FeCo intermetallic (space group Pm-3m)
functional: r2SCAN
density of states N(E) averaged over approximately EF ± 0.2 eV: 0.369 states/eV per atom
degree of spin polarisation around EF: -24.63 %
maximum local spin moment: 3.044 μ_B
measured: ordered moment = 2.9 μB (for Fe)

Ir5CoSi2Ge (space group Pm)
functional: r2SCAN
calculated Eg: 0.00 eV

Ge2Si (space group I4/mmm)
functional: PBE
remark: doubtful
density of states N(E) averaged over approximately EF ± 0.2 eV: 0.437 states/eV per atom

In3GaSbAs3 (space group R3m), +0.5% biaxial strain in the (0001) plane
functional: PBE
elastic strain energy: 0.453 meV/atom
average in-plane stress (tensile positive): 0.511 GPa

α-Si3N4
functional: PET-OMat-S (machine-learned potential)
remark: without LO-TO splitting
ω_max(Γ): 998 cm-1
measured: highest zone-centre phonon = 1034 cm⁻¹ (powder, Raman spectroscopy at room temperature)

manganese zinc sulfide MnZnS2 (space group Cm)
functional: r2SCAN+rVV10
remark: doubtful: it includes the strain energy of another functional's geometry
E_f: -1.09 eV per atom

ScGe2SbS5, 2D sheet, ε_biax = -2% in plane
functional: HSE06
remark: doubtful
valence band maximum below the vacuum level: 6.40 eV

MnFePtPd intermetallic (space group Pmmm)
functional: LDA
remark: not the ground state
volume per atom: 12.9 Å³ per atom

GeTaCSn (space group Pmm2), 4.5 GPa
functional: rev-vdW-DF2
density of states N(E) averaged over approximately EF ± 0.2 eV: 0.534 states/eV per atom
⟨vF⟩: 4.869 10⁵ m/s

cadmium manganese telluride CdMnTe2 (space group R3m)
functional: PET-OMat-S (machine-learned potential)
remark: not the ground state; without LO-TO splitting
ω_max(Γ): 179 cm-1

SnSi3 (space group P3m1)
functional: PET-MAD-S 1.6 (machine-learned potential)
volume per atom: 23.6 Å³ per atom

rutile TiO2
functional: GW (G₀W₀@PBEsol)
calculated Eg: 3.20 eV
measured: band gap = 3.1 eV (rutile, nominal reported gap)

chalcopyrite CdGeP2 (space group I-42d)
functional: PBEsol
hole effective mass (harmonic mean over directions): 0.147 m0
Tm: 800.1 K
measured: melting point = 776 °C, or 1049 K (or peritectic or liquidus temperature)

Ga2NP (space group P-3m1)
functional: r2SCAN+rVV10
density of states N(E) averaged over approximately EF ± 0.2 eV: 0.311 states/eV per atom
⟨vF⟩: 9.467 10⁵ m/s

hafnium zirconium nitride HfZr2N3 (space group C2/m), C2/m atomic arrangement
functional: r2SCAN
remark: doubtful: it includes the strain energy of another functional's geometry
E − E(Immm ordering): -3.103 meV/atom

titanium hafnium niobium oxide TiHf2NbO8 (space group Cmm2), [001], [100] shear strain component = +4.5%
functional: vdW-DF2
total magnetic moment per atom: 0.08 μB/atom

BN (space group P63/mmc)
functional: LDA
isotropic shear modulus μ (Hill approximation): 100.6 GPa
Young's modulus (Voigt–Reuss–Hill average): 248.2 GPa
Poisson's ratio (Hill): 0.233
measured: Young's modulus = 84.83 GPa (α, ceramic, 298 K, hot-pressed, parallel to pressing direction), Poisson's ratio = 0.1 (hexagonal, ceramic, hot isostatically pressed, porosity up to 2%); BN (cubic, F-43m): shear modulus = 405 GPa (polycrystal, 298 K)

FePd (space group R-3m)
functional: PBE
density of states N(E) averaged over approximately EF ± 0.2 eV: 0.920 states/eV per atom
⟨vF⟩: 3.680 10⁵ m/s
degree of spin polarisation around EF: -69.94 %
maximum local spin moment: 2.932 μ_B
measured: FePd (CuAuI type, P4/mmm): ordered moment = 2.85 μB (for Fe)

cadmium zinc sulfide Cd3ZnS4 (space group P-43m), lattice fixed to that of Cd3ZnSe4
functional: HSE06@PBE
calculated smallest direct gap: 1.888 eV

cesium nickel chloride CsNiCl3 (space group P63/mmc)
functional: HSEsol
maximum local spin moment: 1.612 μ_B
measured: ordered moment = 1.05 μB (for Ni, extrapolated to 0 K)

RuNiAgAl intermetallic (space group F-43m)
functional: PBEsol
calculated Eg: 0.00 eV

Heusler FeCo2In (space group Fm-3m), ε_[111] = +2%, uniaxial
functional: RPBE
total magnetic moment per atom: 1.29 μB/atom

hafnium titanium vanadium oxide HfTi2VO8 (space group P2), ε_[010] = -1%, uniaxial
functional: LDA
total magnetic moment per atom: 0.08 μB/atom

NaFeNb2O6 (space group P4/mmm), at 10 GPa
functional: PBE
(V − V0)/V0: -4.732 %

yttrium bismuth indium oxide YBiIn2O6 (space group P-3m1), +4.5% isotropic strain within the (0001) plane
functional: HSE06@PBE
calculated Eg: 2.69 eV

chromium nitride CrN (space group I4/mmm), -2.4% isotropic strain within the (100) plane
functional: PBEsol
total magnetic moment per atom: 0.00 μB/atom

barium iridium manganese oxide Ba3IrMn2O9 (space group R3m)
functional: PBEsol
remark: doubtful
density of states N(E) averaged over approximately EF ± 0.4 eV: 0.304 states/eV per atom
degree of spin polarisation around EF: -43.65 %

strontium iridium palladium oxide Sr2IrPdO6 (space group I4/m)
functional: PBE
calculated Eg: 0.00 eV

Mg4SSe2Te (space group P3m1)
functional: PBE
mass per unit volume: 3.120 g/cm^3
average distance from each atom to its closest neighbor: 2.575 Å
lattice parameter a: 4.290 Å
lattice constant c: 13.85 Å
mean distance d_avg of the 4 nearest atoms from the Mg site: 2.622 Å

lanthanum lutetium aluminum oxide LaLuAl2O6 (space group Imm2)
functional: PBEsol
electron band mass: 0.84 m0

Hf2S3Se (space group Imm2)
functional: rev-vdW-DF2
volume per atom: 22.7 Å³ per atom

Sn2SiGeSe8, 2D sheet, ε_biax = +2.4% in plane
functional: PW91
calculated Eg: 0.21 eV